First-principles data

GGA-PBEsol run on HfSiC2 (space group P63mc, no. 186), +0.8% biaxial strain in the (0001) plane finished: lattice constant a = 3.369 Å, lattice constant c = 10.65 Å, density = 7.318 g/cm³, mean distance to the nearest neighbour = 1.948 Å, shortest distance from Hf to its first shell of neighbours = 2.079 Å, longest distance from Hf to its first shell of neighbours = 2.224 Å
GGA-PBEsol run on HfSiO4 (space group P-4m2, no. 115), at 5 GPa finished: lattice constant a = 3.298 Å, lattice constant c = 5.284 Å, density = 7.816 g/cm³, mean distance to the nearest neighbour = 1.875 Å, mean distance from the Si site to its 4 nearest neighbours = 1.817 Å [experiment: HfSiO4 (hafnon, zircon type, I41/amd) at ambient pressure: density 7 g/cm³]
GGA-PBEsol run on GeBiSbSe4 (space group I-4m2, no. 119), at 1.5 GPa finished: lattice constant a = 5.668 Å, lattice constant c = 11.17 Å, density = 6.655 g/cm³, mean distance to the nearest neighbour = 2.776 Å, shortest distance from Se to its first shell of neighbours = 2.698 Å, longest distance from Se to its first shell of neighbours = 2.888 Å
GGA-PBEsol run on HfMo3N4 (space group P-3m1, no. 164) finished: lattice constant a = 2.874 Å, lattice constant c = 11.40 Å, density = 10.64 g/cm³, mean distance to the nearest neighbour = 2.174 Å
GGA-PBE run on ordered Al0.5Ga1.5O3 (space group R3, no. 146), +1.5% biaxial strain in the (0001) plane finished: lattice constant a = 5.076 Å, lattice constant c = 13.38 Å, density = 5.543 g/cm³, mean distance to the nearest neighbour = 1.944 Å, shortest distance from O to its first shell of neighbours = 1.915 Å, longest distance from O to its first shell of neighbours = 2.141 Å
GGA-PBEsol run on CrTiCN (space group Cm, no. 8), -0.75% biaxial strain in the (001) plane finished: lattice constant a = 5.024 Å, lattice constant b = 2.969 Å, lattice constant c = 5.058 Å, density = 5.887 g/cm³, mean distance to the nearest neighbour = 2.043 Å, shortest distance from N to its first shell of neighbours = 2.075 Å
GGA-PBEsol run on Hf2Ti2CrC5 (space group R-3m, no. 166), -1% biaxial strain in the (0001) plane finished: lattice constant a = 3.070 Å, lattice constant c = 37.85 Å, density = 9.109 g/cm³, mean distance to the nearest neighbour = 2.151 Å, shortest distance from C to its first shell of neighbours = 2.076 Å, longest distance from C to its first shell of neighbours = 2.248 Å
r²SCAN run on Pt3PdGeSi3 (space group Pm, no. 6), +1.5% biaxial strain in the (100) plane finished: lattice constant a = 5.571 Å, lattice constant b = 3.654 Å, lattice constant c = 6.134 Å, density = 11.28 g/cm³, mean distance to the nearest neighbour = 2.435 Å, shortest distance from Si to its first shell of neighbours = 2.404 Å
GGA-PBEsol run on Ga2S2Te (space group I41md, no. 109), -2.4% biaxial strain in the (001) plane finished: lattice constant a = 6.908 Å, lattice constant c = 10.29 Å, density = 4.480 g/cm³, mean distance to the nearest neighbour = 2.357 Å, shortest distance from Ga to its first shell of neighbours = 2.309 Å, longest distance from Ga to its first shell of neighbours = 2.548 Å
GGA-PBEsol run on GaAlN2 (space group P3m1), +1.5% biaxial strain in the (0001) plane finished: lattice constant a = 3.193 Å, lattice constant c = 5.056 Å, density = 4.638 g/cm³, mean distance to the nearest neighbour = 1.920 Å, shortest distance from Ga to its first shell of neighbours = 1.950 Å, longest distance from Ga to its first shell of neighbours = 1.965 Å
GGA-PBE run on rock-salt MgO, +1.5% uniaxial strain along [111] finished: lattice constant a = 4.269 Å, density = 3.441 g/cm³, mean distance to the nearest neighbour = 2.135 Å, shortest distance from Mg to its first shell of neighbours = 2.135 Å, longest distance from Mg to its first shell of neighbours = 2.135 Å, mean transverse strain = -0.198 % [experiment: unstrained MgO (Fm-3m): a = 4.21 Å (powder, X-ray diffraction), density 3.58 g/cm³ (Irtran 5)]
GGA-PBE run on AgAlB4C4 (space group P2/m, no. 10), +1% uniaxial strain along [001] finished: lattice constant a = 4.714 Å, lattice constant b = 2.767 Å, lattice constant c = 7.723 Å, density = 3.864 g/cm³, mean distance to the nearest neighbour = 1.686 Å, shortest distance from C to its first shell of neighbours = 1.546 Å
DFT-LDA run on Al6PAs3Sb2 (space group Pmm2, no. 25), +2.4% uniaxial strain along [010] finished: lattice constant a = 4.187 Å, lattice constant b = 4.087 Å, lattice constant c = 17.02 Å, density = 3.770 g/cm³, mean distance to the nearest neighbour = 2.489 Å, shortest distance from Al to its first shell of neighbours = 2.405 Å
GGA-PBEsol run on YAlO3 (space group R-3c, no. 167), -0.5% biaxial strain in the (0001) plane finished: lattice constant a = 5.230 Å, lattice constant c = 12.63 Å, density = 5.457 g/cm³, mean distance to the nearest neighbour = 1.950 Å, shortest distance from Al to its first shell of neighbours = 1.882 Å, longest distance from Al to its first shell of neighbours = 1.882 Å [experiment: unstrained YAlO3 (perovskite, Pnma): density 5.35 g/cm³ (from unit-cell volume)]
rVV10 run on TiPtSe4 (space group P2/m, no. 10) finished: lattice constant a = 5.858 Å, lattice constant b = 3.715 Å, lattice constant c = 6.235 Å, density = 6.841 g/cm³, mean distance to the nearest neighbour = 2.583 Å, β of the conventional cell = 91.15 °
GGA-PBEsol run on Ba2FeMoSe6 (space group I4/m, no. 87), at 3 GPa (remark: doubtful) finished: lattice constant a = 6.399 Å, lattice constant c = 11.39 Å, density = 6.409 g/cm³, mean distance to the nearest neighbour = 2.586 Å, shortest distance from Se to its first shell of neighbours = 2.330 Å, longest distance from Se to its first shell of neighbours = 2.667 Å
GGA-PBEsol run on In2GaAlN4 (space group Cm, no. 8), +2.4% biaxial strain in the (001) plane finished: lattice constant a = 12.63 Å, lattice constant b = 3.406 Å, lattice constant c = 11.49 Å, density = 5.921 g/cm³, mean distance to the nearest neighbour = 1.992 Å, shortest distance from N to its first shell of neighbours = 1.889 Å
r²SCAN run on Cr3Si-type V3Ge finished: lattice constant a = 4.741 Å, density = 7.028 g/cm³, mean distance to the nearest neighbour = 2.440 Å [experiment: a = 4.769 Å (beta-W type (A15), X-ray diffraction)]
GGA-PBEsol run on RuNiGe2 (space group P21/m, no. 11), -2.4% biaxial strain in the (001) plane finished: lattice constant a = 5.524 Å, lattice constant b = 3.029 Å, lattice constant c = 6.487 Å, density = 9.335 g/cm³, mean distance to the nearest neighbour = 2.380 Å, shortest distance from Ni to its first shell of neighbours = 2.359 Å
GGA-PBEsol run on ordered In0.5Ga0.5N (space group P3m1, no. 156) finished: lattice constant a = 3.354 Å, lattice constant c = 5.501 Å, density = 6.586 g/cm³, mean distance to the nearest neighbour = 1.993 Å
GGA-PBE run on Co4SnP (space group P-6m2, no. 187), at 8 GPa finished: lattice constant a = 4.010 Å, lattice constant c = 5.031 Å, density = 9.134 g/cm³, mean distance to the nearest neighbour = 2.340 Å, shortest distance from Sn to its first shell of neighbours = 2.315 Å, longest distance from Sn to its first shell of neighbours = 2.666 Å
GGA-PBE run on La2ScAlO6 (space group P4/mmm) finished: lattice constant a = 5.541 Å, lattice constant c = 3.989 Å, density = 6.044 g/cm³, mean distance to the nearest neighbour = 2.087 Å, shortest distance from La to its first shell of neighbours = 2.770 Å, longest distance from La to its first shell of neighbours = 2.797 Å
GGA-PBEsol run on Li2CaSiO4 (space group I-42m, no. 121), at 10 GPa finished: lattice constant a = 4.939 Å, lattice constant c = 6.112 Å, density = 3.253 g/cm³, mean distance to the nearest neighbour = 1.785 Å, shortest distance from O to its first shell of neighbours = 1.633 Å, longest distance from O to its first shell of neighbours = 1.633 Å [experiment: Li2CaSiO4 (I-42m) at ambient pressure: a = 5.047, c = 6.486 Å (diffraction)]
GGA-PBE run on MnMoGe2 (space group P21, no. 4) finished: lattice constant a = 4.928 Å, lattice constant b = 4.876 Å, lattice constant c = 4.938 Å, density = 8.290 g/cm³, mean distance to the nearest neighbour = 2.490 Å, β of the conventional cell = 90.69 °